Simulation summary

1. AlNi (space group R-3m): PBE mean density of states in a window of roughly ±0.2 eV centred on EF 0.406 states/eV per atom, Fermi velocity averaged over the Fermi surface 6.276 10⁵ m/s
2. Sc2Hf3C4P (space group R3m): PET-MAD-S 1.6 (machine-learned potential) average volume per atom 13.6 A^3/atom
3. cubic Ba2BiTaO6 (space group Fm-3m): PBEsol computed lowest direct bandgap 2.636 eV; vs experimental value: Ba2BiTaO6 (R-3): band gap 3.2 eV (film, 40 nm, optical absorption)
4. CdZn5S3Se3 (space group P3m1), [1-100], [11-20] shear strain component = +2.25%: GLLB-SC effective mass of electrons 0.15 m_e
5. layered perovskite Sr2MoO4 (space group I4/mmm): PET-OMAD-S (machine-learned potential) average volume per atom 13.7 A^3/atom
6. hafnium(IV) nitride (Hf3N4) (space group I-43d): rev-vdW-DF2 computed band gap Eg 1.90 eV; vs experimental value: Hf3N4 (cubic Th3P4 type, I-43d): band gap 1.8 eV (nearly direct; spectroscopy combined with theory, soft X-ray spectroscopy)
7. Ga3AlN2P2 (space group P3m1): PBE (remark: doubtful: it includes the strain energy of another functional's geometry) ΔEf -0.33 eV/atom
8. Pd3Au5 (space group I4/mmm): PET-OMat-S (machine-learned potential) frequency of the lowest Γ-point optical mode (negative values denote imaginary frequencies) 59.86 cm^-1